Calculated properties

1T-palladium diselenide by r2SCAN+D3(BJ) → elastic constant C13 40.15 GPa, elastic constant C33 60.69 GPa, elastic constant C44 13.91 GPa, Poisson's ratio (Hill average) 0.331, longitudinal speed of sound in a polycrystal 3.579 km/s, transverse speed of sound in a polycrystal 1.799 km/s
Cu1 Mn1 P2 Y1 [I-4m2, tetragonal] by MS1 (remark: not the ground state) → calculated band gap 0.00 eV
MgMnRh2 [Fm-3m] by DFT-LDA (remark: not the ground state) → magnetic moment 0.89 μB per atom
carbon dioxide [Cc, monoclinic] by RPA@r2SCAN → formation energy -0.85 eV per atom
C3H5P3O8 [Cmc21, orthorhombic] by rVV10 → electron effective mass 1.29 electron masses
V5 W2 [R-3m, rhombohedral] by HSE06 hybrid DFT → density of states within about 0.2 eV of the Fermi level 0.857 states/eV per atom
Sr2ZrO2Te2 [I4/mmm] by DFT (PBEsol) (remark: doubtful) → mean electronic relative permittivity 9.329, long-wavelength refractive index (mean over directions) 3.054
Ba1 F6 In1 V1 [P3m1, trigonal], spins up-up-down by HSE06 hybrid DFT → magnetic moment 0.07 μB per atom
Bi1 Se3 Sn1 [R-3, rhombohedral], -0.8% biaxial strain in the (0001) plane by r2SCAN+D3(BJ) → energy relative to the unstrained cell 1.024 meV/atom, mean in-plane stress, positive in tension -0.675 GPa
K3Na2AuO2Te [P-4m2] by DFT (PBEsol) → electron effective mass 1.11 electron masses
CdOsBr6 [R-3] by DFT (PBEsol) → density of states within about 0.2 eV of the Fermi level 0.820 states/eV per atom
Ag2 Al1 F6 Na1 [Fm-3m, cubic], at 4.5 GPa by TASK → electron effective mass 0.55 electron masses
C12H7NO3 [P-1, triclinic], at 2 GPa by HSE06+D3 → calculated band gap 2.75 eV
TaNi2B4 [Immm], at 3 GPa by HSE06 hybrid DFT → volume 8.4 Å³ per atom
Fe1 K1 O3 [Pm-3m, cubic], on the lattice of KOsO3 by PET-OMat-S (machine-learned potential) → shear modulus (Hill average) 60.32 GPa, Young's modulus (Hill average) 148.2 GPa, elastic constant C11 190.4 GPa, elastic constant C12 41.46 GPa, elastic constant C44 52.39 GPa, Poisson's ratio (Hill average) 0.229
Br2 Cs3 O1 Rb1 [Immm, orthorhombic] by DSH → calculated smallest direct gap 3.707 eV
alpha-Ta3Ge by HSE06 hybrid DFT → volume 17.3 Å³ per atom
tetragonal pentaerythritol (C5H12O4), at 6 GPa by HSE06+D3 → calculated band gap 7.04 eV
cesium lead tribromide [Cmcm, orthorhombic], +2% uniaxial strain along [100] by HSE06 hybrid DFT → volume 40.2 Å³ per atom; vs measured: unstrained CsPbBr3 (Pnma): volume 39.83 Å³/atom (diffraction)
diphosphorus trisulfide [P21/c, monoclinic], on the lattice of As2S3 by r2SCAN+D3(BJ) → electron effective mass 1.22 electron masses
Ag1 Cu1 F6 [P312, trigonal], +2.4% shear strain between [1-100] and [0001] by rVV10 → calculated band gap 0.00 eV
Ag1 Al1 Ba1 F6 [P312, trigonal], at 3 GPa by DFT (PBEsol) → electron effective mass 0.58 electron masses
Hg3 S1 Te2 [Imm2, orthorhombic] by Stillinger-Weber (force field) → lowest optical phonon at the zone centre (negative if imaginary) 46.95 cm⁻¹
Cs2 H4 Mg1 [I4/mmm, tetragonal] by MACE-MPA-0 (machine-learned potential) → shear modulus (Hill average) 11.16 GPa, Young's modulus (Hill average) 28.42 GPa, elastic constant C11 36.88 GPa, elastic constant C12 12.50 GPa, elastic constant C13 10.98 GPa, elastic constant C33 45.67 GPa